Computed values

PBEsol gives the Ta-W-Mo compound TaW6Mo [P4/mmm] a K_0 of 306 GPa.
HSE06 gives cesium lanthanum cadmium sulfide (CsLaCdS3) [Cmcm] a computed lowest direct band-gap energy E_dir of 3.658 eV.
LDA predicts that NbSi7C8 [P3m1] has a DOS near E_F (about ±0.4 eV) of 0.130 states/eV per atom.
SevenNet-l3i5 (machine-learned potential) gives the Mn-Co-Pt-Al compound MnCoPtAl [F-43m] ((110) in-plane biaxial strain of -1%) a mean atomic volume of 13.2 Å³/atom.
SevenNet-0 (machine-learned potential) predicts that sodium silver selenide (NaAgSe) [Cmme] (remark: doubtful: it relaxed to a cell whose proportions differ from the given one's by over 8%) has a K_0 of 21 GPa.
HSE06 predicts that ZrNb2Si2C5 [P3m1] (P3m1 ordered phase, 20% dissimilar pairs) has a computed bandgap energy of 0.00 eV.
PBEsol predicts that the Ni-Pd compound Ni2Pd [P2/m] has a net spin moment of 0.56 μB/atom.
HSE06 gives iron cobalt boride (FeCo2B4) [Immm] a computed bandgap energy of 0.00 eV.
r²SCAN predicts that ZrSnSi2O8 [I-4] ((001) in-plane biaxial strain of +3%) has a mean atomic volume of 10.1 Å³/atom.
PBE0@PBE predicts that LaSO [Cmce] (biaxially strained by -3.6% in the (010) plane, cell otherwise fixed) has a computed lowest direct band-gap energy E_dir of 4.049 eV.
PBEsol predicts that the Cu-In-Sn compound Cu2InSn [Pmmn] (P21/m starting geometry) has a DOS near E_F (about ±0.2 eV) of 0.341 states/eV per atom and a structural energy difference relative to the Pmmn form of 0.00 meV per atom.
vdW-DF-C09 gives LaGaO3 [Pm-3m] a computed bandgap energy of 3.32 eV. Experiment gives LaGaO3 (Pnma) a band gap of 4.4 eV.
vdW-DF2 predicts that PtIn2GeO6 [R3] has a heat of formation of -1.31 eV atom⁻¹.
r2SCANh predicts that IrAsTe [Pca21] (under uniaxial strain of -2.25% in the [010] direction, other dimensions fixed) has a computed bandgap energy of 1.48 eV.
DD-RSH-CAM gives Na2InBS4 [I-4] a computed lowest direct band-gap energy E_dir of 4.248 eV.
r²SCAN predicts that lutetium gold silicide (LuAuSi) [P-6m2] (+0.75% [0001] uniaxial strain) has a mean atomic volume of 19.1 Å³/atom. As measured, unstrained LuAuSi (P-6m2) has a volume of 18.79 Å³/atom (diffraction).
LDA predicts that MoRuCo4 [F-43m] has a net spin moment of 0.33 μB/atom.
r²SCAN gives ordered LaP0.2Sb0.8 [I4/mmm] ((001) in-plane biaxial strain of +1.2%) a DOS near E_F (about ±0.2 eV) of 0.069 states/eV per atom, an energy relative to the unstrained structure of 4.252 meV per atom and an average in-plane stress (σ_xx + σ_yy)/2 (tensile > 0) of 1.641 GPa.
r2SCAN+rVV10 predicts that ScIrFeB2 [I-4m2] has a mean atomic volume of 11.4 Å³/atom.
EAM (force field) predicts that CoCu2Al4 [R-3m] (remark: doubtful: it relaxed to a cell whose proportions differ from the given one's by over 8%) has a K_0 of 96 GPa.
LDA gives cesium sodium bismuth selenide (CsNa2BiSe4) [I-42m] (remark: doubtful) a hole effective mass (harmonic mean over directions) of 0.592 m₀.
EAM (force field) predicts that the Pd-Mg compound Pd5Mg [P-62m] has a second-order elastic constant C44 of 27.96 GPa, a Poisson's ratio (Voigt–Reuss–Hill average) of 0.397, a longitudinal wave speed c_L in a polycrystal of 4.487 km s⁻¹, a transverse sound velocity v_t of the polycrystalline aggregate of 1.854 km s⁻¹ and a Debye temperature from elastic constants of 249.7 K.
EV93 gives copper tin telluride (Cu2SnTe3) [Cm] (ordered, space group Cm) a DOS near E_F (about ±0.4 eV) of 0.374 states/eV per atom.
PBEsol predicts that NiZrO3 [R-3] has a net spin moment of 0.40 μB/atom.